First-principles data

Compound  Space group  observed  Method  Bulk modulus B0 [GPa]
CaV2O6  C2/m  bulk modulus 49.1 GPa (powder, high-pressure synchrotron X-ray diffraction)  r2SCAN+U  34
Pb2FeTaO6  R3  -  r2SCAN+U  117
chalcopyrite ZnSnN2  -  -  r2SCAN+rVV10  156
CuW2O6  R32  -  DFT-r2SCAN  184
RbPd2P2  C2/c  -  DFT-r2SCAN  40
Dy6ReO12  R-3  -  DFT-r2SCAN  157
TiFe3Si2  P-3m1  -  DFT-r2SCAN  257
TiTc2Ga  Fm-3m  -  DFT-PBEsol  221